DFT results

| compound | space group | method | result | experiment |
|---|---|---|---|---|
| Ga₃NiLa₂ | Cm | DFT-r2SCAN | interband ε2 (0.5 eV) 38; interband ε2 (0.75 eV) 34; interband ε2 (1 eV) 32; interband ε2 (1.25 eV) 32; interband ε2 (1.5 eV) 26; interband ε2 (2 eV) 23 | - |
| TcBa₂O₄ | I4/mmm | DFT-HSE06 | calculated least direct gap 3.07 eV | - |
| Y₂SeS | R3̄m | DFT-r2SCAN | states at the Fermi level per eV per atom of its element (Y 4d) 0.56; states at the Fermi level per eV per atom of its element (Se 4p) 0.065; states at the Fermi level per eV per atom of its element (S 3p) 0.042 | - |
| TiY₂SrN₄ | Cmcm | DFT-r2SCAN | electron mass (along c) 0.44 m_e; electron mass (along b) 0.44 m_e; electron mass (along a) 0.57 m_e | - |
| Ca₂AsO₄Cl | Pbcm | DFT-r2SCAN | formation energy -2.59 eV/atom | - |
| Ni₄Mg₃Ge₄ | Immm | DFT-r2SCAN | nearest neighbours (Ni–Ge) 2.35 Å; nearest neighbours (Mg–Ge) 2.70 Å | - |
| Mg₁₃Ba | Fm3̄c | DFT-r2SCAN | permittivity at 633 nm (ε1) -25; permittivity at 633 nm (ε2) 16 | - |
| PbBaCl₄ | P4/mmm | r2SCAN shifted to the HSE06 gap + SOC | refractive index at long wavelengths 1.91; electronic permittivity 3.67; refractive index at 589 nm 1.97; birefringence at long wavelengths 0.007; birefringence at 589 nm 0.009; Abbe number 23 | - |
| IrAsSe | Pca2₁ | r2SCAN shifted to the HSE06 gap | refractive index at long wavelengths 3.67; electronic permittivity 13.5; refractive index at 589 nm 4.17; birefringence at long wavelengths 0.014; birefringence at 589 nm 0.029; onset of direct absorption at 1 per μm 2.67 eV | - |
| Zn₆Y₂Sr | P6/mmm | DFT-r2SCAN | resistivity times mean free path along worst axis 15.9 ×10⁻¹⁶ Ω m² | - |
| C₂₀H₁₉NO₄S | P1 | r2SCAN+rVV10 shifted to the HSE06 gap | onset of direct absorption at 1 per μm 3.40 eV; calculated onset above band gap 0.04 eV; onset of direct absorption at 10 per μm 4.70 eV; direct absorption at 589 nm 0.00 per μm; efficiency of an ideal solar cell 0.5 μm thick by direct absorption 1.1 % | - |
| CdCu₂Pr₂ | C2/m | DFT-r2SCAN | permittivity at 633 nm (ε1) -7.5; permittivity at 633 nm (ε2) 13 | - |
| TaHfMnO₆ | P4₂nm | r2SCAN+U | electrons per atom (filled shells, O 2p) 5.0; band centre from the valence band top (filled shells, O 2p) -3.48 eV | - |
| GdAl3(BO3)4 | C2 | DFT-r2SCAN | volume 9.1 Å³/atom | volume = 9.08 Å³/atom (diffraction) |
| PuRb₃Br₇ | Cm | r2SCAN+rVV10 | hole mass (along [101]) 7.0 m_e | - |
| UCa₃O₆ | R3̄ | DFT-r2SCAN | field gradient Vzz (Ca) -2.39 ×10²¹ V/m²; field gradient's asymmetry (Ca) 0.31; quadrupole coupling size (Ca) 2.36 MHz; highest NQR line (Ca) 0.501 MHz | - |